DFT results

PET-OMat-S+D3(BJ) (machine-learned potential) predicts that Sb2Te3 (antimony tritelluride) [Pnma] ((100) plane strained biaxially by +2%) has a mean atomic volume of 32.4 Å³ per atom. In experiments on unstrained Sb2Te3 (R-3m), the volume is 31.24 Å³/atom (diffraction). GGA-PBE gives Ni2 Si5 [P4/mmm] a mean atomic volume of 13.9 Å³ per atom. GGA-PBEsol gives Cd1 Pb2 Se2 Te1 [Imm2] a mean atomic volume of 28.1 Å³ per atom. GGA-PBEsol gives N5 Nb4 Ta1 [Cm] (under uniaxial strain of -3% in the [001] direction) a mean atomic volume of 10.5 Å³ per atom. EAM (force field) gives Cu1 Pt1 [P4/mmm] a mean atomic volume of 13.3 Å³ per atom. rSCAN predicts that Ge4 S1 Se3 [Pm-3m] has a mean atomic volume of 21.6 Å³ per atom. GGA-PBE gives N8 Si1 Ti5 [F-43m] ((001) plane strained biaxially by +1%) a mean atomic volume of 10.6 Å³ per atom. PET-MAD-S 1.6+D3(BJ) (machine-learned potential) predicts that Al2Se2ClBr [Pmm2] (-2.4% biaxial strain in the (001) plane) has a mean atomic volume of 21.9 Å³ per atom. r²SCAN gives TiB [Pnma] a mean atomic volume of 10.6 Å³ per atom. Experiment gives TiB (Pnma) a volume of 10.67 Å³/atom (diffraction). PBE+U gives Na2 O13 V6 [C2/m] a mean atomic volume of 11.8 Å³ per atom. SevenNet-l3i5 (machine-learned potential) gives Co1 Nb2 Ni1 Si2 [R-3m] a mean atomic volume of 15.5 Å³ per atom. PBEsol+U predicts that Cd1 S1 Se1 Zn1 [R3m] ((0001) plane strained biaxially by -1%) has a mean atomic volume of 22.8 Å³ per atom. PET-OMAD-S (machine-learned potential) gives Ag1 C1 Cd2 Cl1 [Imma] (atomic ordering with Ima2 symmetry) a mean atomic volume of 17.8 Å³ per atom. revPBE predicts that B2 cobalt monoaluminide [Pm-3m] (at a pressure of 5 GPa) has a mean atomic volume of 11.5 Å³ per atom. PET-OMAD-S (machine-learned potential) gives Ta2NbWO8 [P2/m] a mean atomic volume of 11.5 Å³ per atom. MEAM (force field) gives Fe1 Mn2 Ni1 [P2/m] ((001) plane strained biaxially by -0.8%) a mean atomic volume of 11.8 Å³ per atom.